Computed values

crystal; space group; case; theory; remark; ionization potential [eV]; observed
Sn4S3O; -; 2D sheet; HSE06; -; 5.31; -
GaSe; -; 2D sheet; r2SCAN; -; 5.76; -
SnGe4Si; P3m1; (11-20) surface, 4.1 Å film, hydrogen-capped; PBE; -; 5.05; -
Rh2O3; R-3c; (0001) surface, 7.0 Å film; WC; -; 4.78; -
ordered Mg0.2Zn0.8O (110); I4/mmm, no. 139; 4.3 Å thick film; PBEsol; -; 5.04; -
CaMnO3 (100); Pnma, no. 62; 8.0 Å thick film; r2SCAN; not the ground state; 6.10; -
HgS (10-10); P63mc, no. 186; 11.0 Å thick film; HSE06; -; 6.07; HgS (phase not stated): ionisation energy 5.9 eV (photoelectric threshold)
ordered In0.5Al0.5P (100); Pmn21, no. 31; 8.0 Å thick film; r2SCAN; -; 5.89; -
Bi2TeSSe; -; 2D sheet; PBEsol+D3(BJ); doubtful; 5.93; -
orthorhombic GeSe; -; 2D sheet, 4-layer-thick film; PBE0@PBE; -; 5.24; GeSe (orthorhombic (GeS-type, Pnma)): ionisation energy 5.47 eV (photoemission)
Tl2O; R-3m, no. 166; 2D sheet, 4-layer-thick film; PBE+D3(BJ); -; 4.56; -
delafossite CuInO2 (11-20); R-3m, no. 166; 10.1 Å thick film; vdW-DF-cx; -; 4.66; -